Computed values

(110)-oriented MnFeNi$_{2}$ surface in P4/mmm, #123, film thickness 7.4 Å by SevenNet-0 (machine-learned potential) => E$_{surf}$ 1.58 J/m2
LiNbO$_{2}$ in P6$_{3}$/mmc, #194 by PBE (remark: doubtful: it includes the strain energy of another functional's geometry) => enthalpy of formation -2.47 eV per atom
(111)-oriented Mn$_{3}$Ge surface in Pm-3m, #221, film thickness 8.3 Å by PBEsol => avg. NN distance r$_{NN}$ 2.481 Å, film thickness (nucleus to nucleus) 6.539 Å, separation of the closest pair of atoms 2.465 Å
Bi3SbTe6 in Pm, sheet, 2 layers by r2SCAN+rVV10 (remark: doubtful) => VBM depth below vacuum 5.24 eV
(11-20)-oriented SnGe$_{2}$ surface in P3m1, #156, film thickness: 8.5 Å, termination: H by WC => VBM depth below vacuum 4.40 eV
(010)-oriented monoclinic ZnWO$_{4}$ surface, film thickness 11.4 Å by MS2 => VBM depth below vacuum 7.26 eV
(010)-oriented FeNiF$_{4}$ surface in Cmmm, #65, film thickness 6.7 Å by PBEsol => avg. NN distance r$_{NN}$ 2.008 Å, film thickness (nucleus to nucleus) 6.183 Å, separation of the closest pair of atoms 1.979 Å
(10-10)-oriented lonsdaleite-type Sn surface, film thickness: 4.0 Å, termination: H by PBE+D3 => VBM depth below vacuum 4.82 eV
(010)-oriented InScAl$_{2}$O$_{6}$ surface in P2$_{1}$/c, #14, film thickness 7.7 Å by PBE0 => calculated direct gap E$_{g}$,dir 3.821 eV
SbGaSe$_{2}$Te in R3m, #160, nanosheet, thickness of 2 layers by PBEsol+D3 => DOS at E$_{F}$ 0.156 states/eV per atom
GeSi$_{2}$N$_{4}$ in P2$_{1}$/m, #11, Va$_{Ge}$ (q = 0) defect, calculated in a cell of 28 atoms by HSE06 (remark: doubtful: the moment doesn't fit the electron count, so bands are partly filled on this k-mesh) => calculated largest gap near E$_{F}$ 3.354 eV, calculated HOMO-LUMO energy gap ΔE$_{HL}$ 0.000 eV, total spin magnetic moment of the cell 3 Bohr magnetons, maximum local spin moment 0.794 Bohr magnetons
zinc-blende SiGe in F-43m by optB88-vdW => calculated VBM–CBM gap 0.82 eV [experiment: Si0.5Ge0.5 (alloy, amorphous): optical gap 1.45 eV (film, hydrogenated a-Si,Ge:H, about 50 at.% Ge, glow discharge, Tauc plot)]
Ge3SSeTe in P3m1, neutral Te vacancy, 24-atom cell, from the pure elements by r2SCAN (remark: doubtful: it includes the strain energy of another functional's geometry) => E$_{f}$ 1.62 eV
(110)-oriented rock-salt RbBr surface, film thickness 12.4 Å by r2SCAN+D4 => VBM depth below vacuum 5.67 eV
Si$_{3}$H, nanosheet, H → Br in the outermost H layer by r2SCAN => VBM depth below vacuum 5.52 eV
MgIn2HfO6 in P-3m1, (11-20) surface, 7.0 Å film by HSE06@PBE => calculated VBM–CBM gap 3.37 eV
NiCu$_{4}$ in R-3m, #166 by EAM (force field) (remark: without LO-TO splitting) => highest Γ-point phonon frequency 255 cm-1
(11-20)-oriented HfTaC$_{2}$ surface in R-3m, #166, film thickness 6.4 Å by MACE-MPA-0 (machine-learned potential) => E$_{surf}$ 2.98 J/m2
ordered Hf$_{0.6}$Zr$_{0.4}$N in R-3m, #166, Va$_{Zr}$ (q = 0) defect, 30-atom supercell, referenced to the pure elements by PBEsol (remark: doubtful: it includes the strain energy of another functional's geometry) => E$_{f}$ 3.47 eV
Al3In in I4/mmm, (100) surface, 6.3 Å film by LDA => WF 4.54 eV
Li$_{2}$Sr$_{2}$CTe in Pmn2$_{1}$, #31, Te$_{i}$ (q = 0) defect, calculated in a cell of 24 atoms by HSE06@PBE => calculated largest gap near E$_{F}$ 1.044 eV, calculated HOMO-LUMO energy gap ΔE$_{HL}$ 1.044 eV
ZnCdSn2O6 in R3 by MACE-MPA-0 (machine-learned potential) => bulk modulus 129 GPa
(10-10)-oriented NiAs-type CrSb surface in P6$_{3}$/mmc, #194, film thickness 7.0 Å by LDA (remark: doubtful: it includes the strain energy of another functional's geometry) => E$_{surf}$ 1.28 J/m2
M'-LuTaO$_{4}$ by PBEsol => average high-frequency dielectric constant 4.809, direction-averaged n(0) 2.193 [experiment: electronic permittivity 4.18 (M'-type fergusonite, P2/a, ceramic, 300 K, infrared reflectivity fit)]
InBAs$_{2}$ in P-4m2, #115 by MACE-MPA-0 (machine-learned potential) => cell volume per atom 20.9 Å3/atom
InGaSb2 in R3m by PBE (remark: doubtful) => DOS within ~0.4 eV of E$_{F}$ 0.065 states/eV per atom
(11-20)-oriented ordered Cd$_{0.6}$Zn$_{0.4}$S$_{0.6}$Se$_{0.4}$ surface in R3m, #160, film thickness 8.1 Å by LDA => E$_{vac}$ − E$_{CBM}$ 4.28 eV
Si5GeP6, sheet by PET-OMAD-S (machine-learned potential) => enthalpy of formation -0.10 eV per atom
MgAg2Cd in Fm-3m, (110) surface, 9.3 Å film by r2SCAN (remark: doubtful: it includes the strain energy of another functional's geometry) => E$_{surf}$ 0.87 J/m2
(11-20)-oriented ordered AlP$_{0.75}$As$_{0.25}$ surface in R3m, #160, film thickness 9.8 Å by HSE06 => E$_{vac}$ − E$_{CBM}$ 4.43 eV
Na$_{2}$CrO$_{4}$ in Cmcm, #63 by HSEsol => calculated VBM–CBM gap 4.08 eV
GeSiCSn in Pm, #6, Si$_{i}$ (q = 0) defect, 24-atom supercell, referenced to the pure elements by r2SCAN+SOC (remark: doubtful: it includes the strain energy of another functional's geometry) => E$_{f}$ 4.41 eV